DFT results

Compound; Symmetry; Case; Method; Remark; Calculated band gap [eV]; experimental value
KLaO6Zr2; I-42m; +2.4% (001) biaxial strain; LDA; -; 3.38; -
Li16NbOP8Ta; R3; +1.5% biaxial strain parallel to (0001), zero out-of-plane strain; PBE; doubtful: the k-points may have missed a band edge, or a crossing of bands; 1.85; -
sodium lanthanum titanate; P4/mmm; uniaxially strained by -2.4% along [010]; PBE; -; 1.93; -
Al3B5Sb8; Pm; -; HSE06; -; 0.00; -
CoFe3Li4S8; R-3m; -; LDA; -; 0.00; -
AlGa2N3; P3m1; P3m1 chemical order, 17% hetero-pairs; HSEsol; -; 3.66; AlGa2N3 (alloy, P63mc): band gap 4.09 eV (film, photoluminescence peak)
KScZr2O6; P4/mmm; -; PBE; -; 1.65; -
AuIn2Sn2; Aea2; +1.5% (001) biaxial strain; PBE; -; 0.00; -
CeRu2Si2; I4/mmm; -1% (001) biaxial strain; RPBE; -; 0.00; unstrained CeRu2Si2 (tetragonal, I4/mmm): band gap 0 eV (a metal, no gap)
α-germanium selenide; -; -; GW (G₀W₀@PBE); -; 1.13; band gap 1.0 eV (single crystal, optical absorption)
cubic LAO; -; +1.6% biaxial strain parallel to (001), zero out-of-plane strain; GW (G₀W₀@PBE); -; 4.60; unstrained LaAlO3 (amorphous): band gap 5.6 eV
SnSi6C7; R3m; -2% biaxial strain in the (0001) plane; r2SCAN; -; 0.69; -